When monoclinic CrO4Pb is calculated with LAK, the average volume per atom is 15.2 Å³ per atom. Experiment gives it a volume of 14.62 Å³/atom (diffraction). When orthopyroxene-type GeMnO3 is calculated with DFT (LDA), the E_form is -1.66 eV/atom. When antifluorite Na2S (Fm-3m) is calculated with revPBE+D3, the bulk modulus K is 32 GPa. In the lab, it shows a bulk modulus of 49.4 GPa (antifluorite). When Zn3As2 (P42/nmc) is calculated with DFT-r2SCAN, the average volume per atom is 20.3 Å³ per atom. In the lab, it shows a volume of 20.33 Å³/atom (diffraction). When rocksalt INa is calculated with r²SCAN0, the computed energy band gap is 5.83 eV. In experiments on it, the band gap is 5.9 eV. When CsCuZrS3 (Cmcm) is calculated with r²SCAN+D4, the E_form is -1.50 eV/atom. We ran B3LYP on rutile F2Mg and found that its cell length a is 4.659 angstrom and its unit-cell edge length c is 3.063 angstrom. Experimentally, it has a = 4.62, c = 3.05 Å (rutile). When CsDyTe3Zn (Cmcm) is calculated with r²SCANh, the E_form is -1.37 eV/atom.